Q: What does HSE give for the complex formed by Y incorporated on the Al sublattice and Zn incorporated on the Al sublattice in wurtzite AlN (remark: shallow levels aren't counted)?
A: The upper limit of the stable charge-state range is 1 e and the lower limit of the stable charge-state range is -1 e.

Q: What does r²SCAN give for ErRh₂Si₂ (1 0 1) [I4/mmm, no. 139] (Er-terminated, with Rh beneath)?
A: The work function φ is 2.8 eV.

Q: What does r2SCAN with HSE06 band edges give for Se vacancy in Cu2GaAlSe2S2 [C2]?
A: The ε(+2/0) − Ev is 0.40 eV, the Ec − ε(+2/0) is 1.77 eV, the acceptor ionization energy (0/-1) is 1.49 eV, the Ec − ε(0/-1) is 0.68 eV, the ε(-1/-2) − Ev is 1.98 eV and the Ec − ε(-1/-2) is 0.19 eV.

Q: What does r²SCAN give for ScGeO (1 0 1) [P4/nmm, no. 129] (GeO-terminated, with Sc beneath)?
A: The directionally averaged tensile surface stress is 1.9 N/m.

Q: What does HSE give for O on C's site next to interstitial O in 4H-SiC [P63mc]?
A: The binding energy (energy released on pairing) for (O_C–Oᵢ)•• formed from O_C•• + Oᵢ× is 1.01 eV and the binding energy (energy released on pairing) for (O_C–Oᵢ)× formed from O_C× + Oᵢ× is 4.63 eV.

Q: What does r²SCAN give for the (111) surface of TaMnFeAl [F-43m] (ending in Mn over Al)?
A: The work function φ is 3.2 eV.

Task: estimate the HSE result for Hf incorporated on the Ga sublattice in beta-Ga₂O₃.
Answer: M_tot (q = +1) 0 μ_B

Q: What does r²SCAN give for Ru migration by the interstitial mechanism in GaSb [F-43m] (zinc-blende, charge 0, unpaired electrons: 2) (remark: The search reached its limit of time before it had tried every likely hop, so a lower path is likelier than usual)?
A: The ΔEm for 3D migration is 0.77 eV.

Q: What does r2SCAN+rVV10 give for HgIn₄Te₂Se (0 0 1) [P2/m, no. 10] (terminated by a half-occupied layer of HgTe, with 2 In beneath)?
A: The surface energy γ is 0.6 J m-2.

Q: What does r2SCAN+U give for the (010) surface of InWO4 [Cmmm] (ending in O over InWO2)?
A: The W magnetic moment (topmost sites, within atomic spheres) is 0.47 μ_B.

Task: estimate the r²SCAN result for a neutral Sr vacancy in SrMg(SO4)2 [R-3] (Sr-rich).
Answer: defect formation energy without geometry optimisation 12.23 eV and net magnetic moment change Δμ 2 μ_B

Q: What does HSE give for In₂ZrI₆ [R3̄, no. 148]?
A: The computed Eg (monolayer) is 1.99 eV.

Task: estimate the r2SCAN with HSE06 band edges result for La incorporated on the Ca sublattice in double perovskite Ca₂ScSbO₆ (growth conditions most conducive to defect formation).
Answer: defect formation energy at the valence band maximum (q = +1) -3.17 eV and defect formation energy at the valence band maximum (q = -1) 6.72 eV

Task: estimate the r2SCAN+rVV10 result for a self-trapped electron polaron in Zn(NH₃)CO₃ [Pna2₁, no. 33].
Answer: trapping energy E_trap 0.23 eV, energy level below the conduction band minimum 2.70 eV and lattice deformation energy 2.47 eV

Q: What does r2SCAN with HSE06 band edges give for C incorporated on the N sublattice in Ca₃Al₂N₄ [C2/c, no. 15] (Wyckoff site 8f, x = 0.12, y = 0.32, z = 0.02, optimal growth conditions for forming this defect)?
A: The defect formation energy at the valence band maximum (q = 0) is 1.83 eV and the defect formation energy at the valence band maximum (q = -1) is 3.32 eV.

Q: What does r²SCAN give for UIn₃ (1 1 0) [Pm3̄m, no. 221] (terminated by a half-occupied layer of In, with UIn beneath)?
A: The work function φ is 3.9 eV.

Task: estimate the r2SCAN+rVV10 with HSE06 band edges result for Se vacancy in Sb3AsSe6 [P21/m] (site 2e at 0.03 0.25 0.88) (remark: further charges may be stable).
Answer: ε(+2/0) − Ev 0.13 eV and Ec − ε(+2/0) 0.27 eV

Q: What does r2SCAN+rVV10 give for Sb₄As₂Se₃ (1 0 1̄) [C2/m, no. 12] (terminated by a half-occupied layer of Se, with Se and Sb beneath)?
A: The perpendicular relaxation of the outermost selenium atoms away from the slab's central plane is -0.04 Å.

Q: What does r²SCAN give for the (101) surface of Sr3Cu2Sc2O5S2 [I4/mmm] (ending in half a plane of Sr over O, from the bulk band edges)?
A: The electron affinity χ is 0.8 eV.

Q: What does r²SCAN give for stannite-type CuZn₂GaS₄ (0 0 1) (terminated by a half-occupied layer of Zn, with 2 S beneath, from the bulk band edges)?
A: The electron affinity χ is 3.3 eV.

Q: What does r²SCAN give for YPt₅Al₂ (1 0 3) [I4/mmm, no. 139] (Pt-terminated, with Y beneath and, on the other side, Al-terminated, with Pt beneath)?
A: The mean E_surf is 1.95 J m-2 and the tensile surface stress averaged over both faces and all in-plane directions is 1.2 N/m.

Task: estimate the HSE result for TcSbO₂F₈ (0 0 1) [P2₁/c, no. 14] (terminated by a half-occupied layer of F, with a half-occupied layer of F, O, F and TcF₂ beneath, from the bulk band edges).
Answer: electron affinity χ 6.4 eV

Task: estimate the r2SCAN+rVV10 with HSE06 band edges result for Sm incorporated on the Zn sublattice in ordered Mg₀.₅Zn₀.₅Te [I4̄2d, no. 122] (remark: further charges may be stable; 4f levels left out).
Answer: ε(+1/0) − Ev 2.25 eV and donor ionization energy (+1/0) 0.54 eV

Task: estimate the r²SCAN result for the Cr–Ga antisite pair in Cr₃GaN [P4̄m2, no. 115] (charge: 0).
Answer: site-exchange energy for two neighboring atoms 2.32 eV

Q: What does r²SCAN give for La₂Zr₂O₇ [Cmc2₁, no. 36]?
A: The cell volume per atom is 15 Å³/atom.
In experiments on La2Zr2O7 (Fd-3m), the volume is 14.35 Å³/atom (diffraction).

Task: estimate the r2SCAN with HSE06 band edges result for interstitial F in CaF2 [Fm-3m].
Answer: N_unpaired (q = +1) 0.00, N_unpaired (q = 0) 1 and N_unpaired (q = -1) 0.00

Q: What does r2SCAN+rVV10 with HSE06 band edges give for Tm incorporated on the Te sublattice in MgMoTeO₆ [P2₁2₁2, no. 18] (growth conditions most conducive to defect formation)?
A: The formation energy with the Fermi level at midgap is 2.14 eV.

Task: estimate the r²SCAN result for AlB2-type ErSi₂ (0001) (terminated by a half-occupied layer of Si, with Er beneath).
Answer: surface energy γ 1.2 J m-2

Task: estimate the r2SCAN with HSE06 band edges result for As on Si's site in CdSiAsP [I212121].
Answer: N_unpaired (q = +1) 0.00, N_unpaired (q = 0) 1 and N_unpaired (q = -1) 0.00

Task: estimate the r²SCAN result for the (011) surface of Tm3Fe4Ge4 [Immm] (ending in Tm over Fe).
Answer: directionally averaged tensile surface stress 0.9 N/m

Task: estimate the r²SCAN result for a neutral N-site vacancy in Sr₂TaO₃N [Cmcm, no. 63] (N-rich limit).
Answer: defect formation energy without geometry optimisation 4.20 eV

Task: estimate the r²SCAN result for MnBe₂ (101̄0) [P6₃/mmc, no. 194] (terminated by 2 Be, with 2 Be and 2 Be beneath and, on the other side, Mn₂Be-terminated, with Mn₂Be beneath).
Answer: mean E_surf 2.71 J m-2 and tensile surface stress averaged over both faces and all in-plane directions 0.3 N/m